With r²SCAN+D3(BJ), we obtain for Al$_2$SeSCl$_2$ (Pm) (+2.4% uniaxial strain parallel to [010]) a calculated smallest valence-to-conduction band gap at the same k-point of 3.993 eV.
In experiments on In0.5Al0.5P (alloy, F-43m), the smallest direct gap is 2.69 eV (film, 5 K). With GW (G₀W₀@HSE06), we obtain for ordered In$_{0.5}$Al$_{0.5}$P (P3m1) a calculated smallest valence-to-conduction band gap at the same k-point of 2.719 eV.
With HSE, we obtain for Ge2H7NS (Cc) a calculated smallest valence-to-conduction band gap at the same k-point of 3.987 eV and a harmonic average of the effective mass of holes over crystal directions of 1.622 m0.
Calculations on Ca2PtO4 (Cmmm) (at 6 GPa) with GGA-PBEsol yield a calculated smallest valence-to-conduction band gap at the same k-point of 1.640 eV.
With HSE, we obtain for the sodium zinc bromide Na$_2$ZnBr$_4$ (Cmmm) a calculated smallest valence-to-conduction band gap at the same k-point of 4.507 eV.
Calculations on zirconium germanate (P4/nbm) (+2% biaxial strain parallel to (001), zero out-of-plane strain) with GGA-PBEsol yield a calculated smallest valence-to-conduction band gap at the same k-point of 3.439 eV.
Calculations on ordered IrPSe$_{0.75}$S$_{0.25}$ (R3) with HSE yield a calculated smallest valence-to-conduction band gap at the same k-point of 2.876 eV and a harmonic average of the effective mass of holes over crystal directions of 0.417 m0.
With r²SCAN+rVV10, we obtain for Ti4ZrS10 (P-3m1) a calculated smallest valence-to-conduction band gap at the same k-point of 0.605 eV.
Calculations on the Mg-Zr-Ir-Al compound MgZrIrAl (F-43m) with HSE yield a calculated smallest valence-to-conduction band gap at the same k-point of 2.030 eV and a harmonic average of the effective mass of holes over crystal directions of 0.559 m0.
Calculations on the magnesium cadmium selenide Mg$_3$Cd$_4$Se$_7$ (R3m) (lattice fixed to that of Mg$_3$Zn$_4$Se$_7$) with r²SCAN+SOC yield a calculated smallest valence-to-conduction band gap at the same k-point of 1.588 eV.
With DFT-LDA, we obtain for the rubidium aluminum sulfide RbAlS$_2$ (C2/c) a calculated smallest valence-to-conduction band gap at the same k-point of 3.295 eV.
Calculations on 2H-germanium with HSE yield a calculated smallest valence-to-conduction band gap at the same k-point of 0.417 eV.
Calculations on ordered Hf$_{0.5}$Ti$_{0.5}$S$_{1.5}$Se$_{0.5}$ (Pm) (lattice fixed to that of HfZrS$_3$Se) with rev-vdW-DF2 yield a calculated smallest valence-to-conduction band gap at the same k-point of 0.381 eV.
With DD-r²SCANH, we obtain for carbon disulfide (R-3m) a calculated smallest valence-to-conduction band gap at the same k-point of 5.846 eV.
Calculations on C6H18B3Cl6N3Pb3 (R3c) with r²SCAN+D3(BJ) yield a calculated smallest valence-to-conduction band gap at the same k-point of 3.464 eV.
Calculations on the hafnium titanium tin sulfide Hf$_2$Ti$_2$SnS$_{10}$ (C2/m) (2 GPa) with SCAN+rVV10 yield a calculated smallest valence-to-conduction band gap at the same k-point of 0.695 eV.